Calculated properties

Crystal  Space group  Case  Theory  Remark  Result  expt.
tetragonal intermetallic CaCo2Pb2  I4/mmm  -  PBEsol+DMFT  -  calculated band gap Eg 0.00 eV  -
orthorhombic perovskite scandium aluminate  -  -  PBEsol  -  median optical excitation energy 8.232 eV  -
rhombohedral ordered Sn0.5Ge0.5Se  R-3m  -  PBEsol  -  volume 23.8 Å3/atom  -
tetragonal intermetallic MgZrAu  P4/nmm  -  rev-vdW-DF2  -  N(E) within ~0.2 eV of EF 0.348 states/eV per atom  -
tetragonal ordered Ge0.5Si0.5O2  P-42_1m  -  HSE06@PBE  -  calculated Eg (direct) 4.958 eV  -
ScCu2Zn  P4/mmm  P4/mmm order with 33% unlike pairs  PET-OMAD-S (machine-learned potential)  -  volume 14.4 Å3/atom  -
CdGeIn2O5  P3m1  on the lattice of CdGeGa2O5  TASK  -  hole effective mass (harmonic mean over directions) 1.352 m_e  -
tetragonal Ag2CoSiTe4  I-4  -  HSE06  not the ground state  calculated band gap Eg 1.40 eV  -
MnGe4S5  I4  spins alternating (110) planes  r2SCAN  -  calculated band gap Eg 0.71 eV  -
1T-NbSe2  P-3m1  +2.4% uniaxial strain along [1-100]  rVV10  -  volume 22.9 Å3/atom  unstrained NbSe2 (P-6m2): volume 21.56 Å³/atom (diffraction)
rhombohedral lanthanum gallium telluride La2GaTe  R-3m  -  HSE06  -  ΔHf -1.19 eV/atom  -
tetragonal tantalum nitride Ta4N5  I4/m  -1% isotropic strain within the (100) plane  PET-OMAD-S (machine-learned potential)  -  volume 10.8 Å3/atom  -
trigonal ordered Zr1.5Ti0.5CSn  P3m1  uniaxial strain ∥ [11-20]: +3.6%  r2SCAN  -  a-axis lattice constant 3.338 Å; cell length c 14.30 Å; crystallographic density Dx 6.870 g cm⁻³; mean nearest-neighbour (NN) spacing 2.441 Å; shortest Ti nearest-neighbour distance 2.163 Å; first-shell Ti bond distance (max.) 2.234 Å  -
orthorhombic ordered Sc0.6In0.4N  Immm  +3% isotropic strain within the (100) plane  PET-MAD-S 1.6 (machine-learned potential)  -  volume 12.4 Å3/atom  -
T′-lanthanum cuprate  -  strained +3.6% in shear between [001] and [110]  r2SCAN  -  mean nearest-neighbour (NN) spacing 2.205 Å; shortest O nearest-neighbour distance 1.996 Å; first-shell O bond distance (max.) 2.379 Å  -
hexagonal BaCaHP  P6_3mc  -  PBEsol  -  ΔHf -0.90 eV/atom  -